Calculated properties

CaPb2Te3 (space group No. 71) / DFT-LDA (remark: doubtful: it includes the strain energy of another functional's geometry) / formation energy from the elements: -0.8 eV per atom
SnSi5N8 (space group No. 216) / DFT-LDA (remark: doubtful: it includes the strain energy of another functional's geometry) / formation energy from the elements: -1.2 eV per atom
(1 0 0) MgPtPd4 surface (space group No. 65), 7.8 Å film / HSE / DOS within ~0.2 eV of EF: 0.652 states/eV per atom
(0 0 1) Ti2Ge surface (space group No. 129), 14.2 Å film / GGA-PBEsol / DOS within ~0.2 eV of EF: 0.860 states/eV per atom
Sr2TiPtO6 (space group No. 87), Bi_{Pt} center, 1 in 4 / HISS (remark: doubtful) / net spin magnetization integrated over the cell: 0.500 μ_B / largest atomic spin magnetic moment: 0.104 μ_B
(10-10) Ca2RuGa3 surface (space group No. 194), 4.7 Å film / HSE / vacuum work function: 2.5 eV
Rb3NiO2 (space group No. 136), Rh_{Ni} center, 1 in 4 / HSE / computed max. energy gap near EF: 2.492 eV / computed electronic gap between occupied and empty levels: 2.492 eV
Mg4Pt2GaGe, slab cut parallel to the (11-20) plane, about 11 Å thick (on the ordered crystal's own axes), with Hg for the outermost Mg / HISS / vacuum work function: 4.6 eV
Ag4BiSb (space group No. 216), neutral N_{i} center, 24-atom cell / TM / DOS within ~0.4 eV of EF: 0.352 states/eV per atom
V9Ir (space group No. 12) / r²SCAN / DOS within ~0.2 eV of EF: 1.137 states/eV per atom
(0 0 1) Ba2VO4 surface (space group No. 139), 13.3 Å film / HSE / largest atomic spin magnetic moment: 0.976 μ_B
Y4Sb3Bi (space group No. 221), Te_{Bi} center, 1 in 4 / r²SCAN+D3(BJ)-ATM (remark: doubtful) / substitution energy: -1.3 eV
Cr16Si2Al9 (space group No. 12), close pair / HSE (remark: doubtful: it includes the strain energy of another functional's geometry) / defect–defect interaction energy (negative if attractive): 0.133 eV
beta-BiTaO4, Ru_{Ta} center (site 1 of 2), 1 in 4 / BLYP (remark: doubtful) / computed max. energy gap near EF: 1.102 eV; vs lab value: undoped BiTaO4 (P-1): band gap = 2.77 eV (powder, UV-visible diffuse reflectance)
InGa4P5 (space group R3m), (11-20) surface, 5.9 Å film / GGA-PBEsol / computed E_gap: 0.4 eV
YPd2Ga (space group No. 62) / r²SCAN+SOC / DOS within ~0.4 eV of EF: 0.484 states/eV per atom
(1 0 1) Ca5Zn4Ga surface (space group No. 123), 3.5 Å film / r²SCAN (remark: doubtful) / DOS within ~0.2 eV of EF: 0.918 states/eV per atom
TaCo3 (space group P63/mmc), (0001) surface, 8.2 Å film / GGA-PBEsol / DOS within ~0.2 eV of EF: 0.893 states/eV per atom / spin polarization around the Fermi energy: -71.15 % / largest atomic spin magnetic moment: 1.070 μ_B
MnFe2Ni9 (space group No. 65) / DFT-LDA (remark: doubtful: it includes the strain energy of another functional's geometry) / formation energy from the elements: 0.0 eV per atom
AlB2-type TaB2 (space group P6/mmm), Au substituting for Ta, 1 in 24 / HSE / substitution energy: 5.4 eV
BeZn4S5 (space group No. 160) / PET-MAD-S 1.6 (machine-learned potential) / formation energy from the elements: -1.0 eV per atom
(1 1 0) Au3Sn2Bi2 surface (space group No. 12), 4.0 Å film / r²SCAN (remark: doubtful) / DOS within ~0.2 eV of EF: 0.398 states/eV per atom
BaSc2HfO6 (space group No. 26), neutral V_{Sc} center, 40-atom cell / GGA-PBEsol / computed max. energy gap near EF: 3.043 eV / computed electronic gap between occupied and empty levels: 0.000 eV
Ni5As2 (space group No. 72) / DFT-LDA (remark: doubtful: it includes the strain energy of another functional's geometry) / formation energy from the elements: -0.3 eV per atom; vs lab value: Ni5As2 (P63cm): formation enthalpy = -251.1 kJ/mol (single crystal, 298.15 K)
rhombohedral Mn5Al8 / r²SCAN+rVV10 / DOS within ~0.4 eV of EF: 0.476 states/eV per atom / spin polarization around the Fermi energy: -23.82 % / largest atomic spin magnetic moment: 3.364 μ_B
RbAuC2 (space group No. 123), neutral Cu_{i} center, 32-atom cell / r²SCAN+D3(BJ) (remark: doubtful) / net spin magnetization integrated over the cell: 0.383 μ_B / largest atomic spin magnetic moment: 0.008 μ_B
NiPtF6 (space group R-3), neutral Ni vacancy, 32-atom cell / GGA-PBEsol / net spin magnetization integrated over the cell: 8.002 μ_B / largest atomic spin magnetic moment: 1.648 μ_B
La4CoPd3Ge4N4 (space group No. 121) / r²SCAN / cell volume per atom: 17 Å³ per atom
GeTiSe3 (space group No. 148), isolated sheet, 2 layers / r²SCAN+rVV10 / largest atomic spin magnetic moment: 0.000 μ_B
(11-20) BaInGe surface (space group No. 156), 4.6 Å film / r²SCAN / vacuum work function: 3.2 eV
HfZrS3Se (space group C2/m), sheet, 5 layers / r²SCAN+D3(BJ) / mean nearest-neighbor separation: 2.565 Å / geometric thickness (center to center of the outermost atoms): 26.94 Å / average layer spacing d_avg: 5.973 Å
Cs2MgBr3Cl (space group Immm) / r²SCAN / formation energy from the elements: -2.1 eV per atom